[r2SCAN] F3NaNi (Pm-3m, #221) (remark: doubtful): volume = 11.7 Å^3/atom [observed: F3NaNi (Pnma): volume = 11.42 Å³/atom (diffraction)]
[PBEsol] ordered Ga0.5Al0.5Bi (P3m1, #156), uniaxial strain ε = -1.5% along [0001]: volume = 31.6 Å^3/atom
[WC] Hf3O8W (Pmmm, #47) (remark: doubtful: the average over energy may be far from the value at the Fermi level itself, and can even change the other way): DOS near EF (about ±0.4 eV) = 0.389 states/eV per atom
[PBE] GePdTi (P-62m, #189), (0001) plane strained biaxially by -0.5%: out-of-plane strain normal to (0001) = 0.660 %
[PBEsol] HfMg2P4Si (I-4, #82), pressure: 10 GPa: mass per unit volume = 5.109 g/cm³, average nearest-neighbor distance ⟨dNN⟩ = 2.409 angstrom, average distance from the Hf site to its 4 nearest neighbors = 2.732 angstrom
[r2SCAN] cubic perovskite KNiF3 (Pm-3m), -1.5% biaxial strain in the (001) plane: magnetic moment per atom = 0.00 μ_B/atom
[WC] Cu2SSe (P-6m2), at 9 GPa: DOS near EF (about ±0.4 eV) = 0.307 states/eV per atom
[HSE06] Al3BIn2N6 (P3m1, #156): computed VBM–CBM gap = 1.09 eV